Computed values

## zinc-blende gallium arsenide, biaxially strained by -4.5% in the (001) plane, cell otherwise fixed
PBEsol results
nearest-neighbor distance averaged over all atoms: 2.380 Å
shortest Ga–neighbor distance in the first coordination shell: 2.380 Å
distance from Ga to its farthest first-shell neighbor: 2.380 Å

## AlAs2In2P [I-4m2]
HSE06 results
calculated minimum vertical band gap: 1.463 eV

## hcp zinc, P = 20 GPa
PBEsol results
ρ0λ within the basal plane: 13.19 10⁻¹⁶ Ω m²
ρ0λ along c: 7.765 10⁻¹⁶ Ω m²

## AgReO4 [I41/a], on the lattice of NaReO4
r2SCAN results
average Ag-site bond length (8 nearest neighbors): 2.543 Å

## MoP (molybdenum phosphide) [P-6m2], -1.5% uniaxial deformation along [11-20]
PET-OMAD-S (machine-learned potential) results
remark: without LO-TO splitting
highest-frequency Γ mode without LO–TO splitting: 403 1/cm
experimental value: unstrained MoP (P-6m2): highest zone-centre phonon = 409 cm⁻¹ (single crystal, Raman at room temperature)

## intermetallic MoIr3 [P-6m2]
PBEsol results
ρ(300 K): 13.2 μΩ-cm

## BInPSb [R3m]
PET-OMat-S (machine-learned potential) results
lowest optical phonon frequency at Γ (imaginary shown as negative): 71.69 1/cm

## Mo [Im-3m], +3% uniaxial strain along [111], other dimensions held
PBEsol results
phonon-induced electrical resistivity parallel to the basal plane at 300 K: 6.017 μΩ-cm
c-axis electron-phonon resistivity at 300 K: 6.014 μΩ-cm
electron-phonon coupling strength λ: 0.452
mean free path of electrons at 300 K: 11.73 nm
experimental value: unstrained Mo (bcc, Im-3m): resistivity = 5 μΩ cm (298 K), resistivity = 5.4 μΩ cm (ideal (bulk) value), electron–phonon coupling constant = 0.41 (by McMillan's formula, from McMillan equation with mu* = 0.13)

## B20 AlPt
r2SCAN results
remark: doubtful: it includes the strain energy of another functional's geometry
ΔHf: -1.12 eV per atom
experimental value: formation enthalpy = -199.9 kJ/mol (quoted from the de Boer and Pretorius compilations)

## silver subfluoride (Ag2F) [P-3m1], +2% uniaxial deformation along [1-100]
MACE-MPA-0 (machine-learned potential) results
lowest optical phonon frequency at Γ (imaginary shown as negative): 78.58 1/cm

## intermetallic TiTaRuAl [P4mm]
PET-MAD-S 1.6 (machine-learned potential) results
remark: without LO-TO splitting
highest-frequency Γ mode without LO–TO splitting: 312 1/cm

## B11 AgTi [P4/nmm], biaxially strained by +3% in the (001) plane, cell otherwise fixed
EAM (force field) results
E_strained − E_unstrained: 17.55 meV/atom
mean biaxial stress (tension positive): 4.796 GPa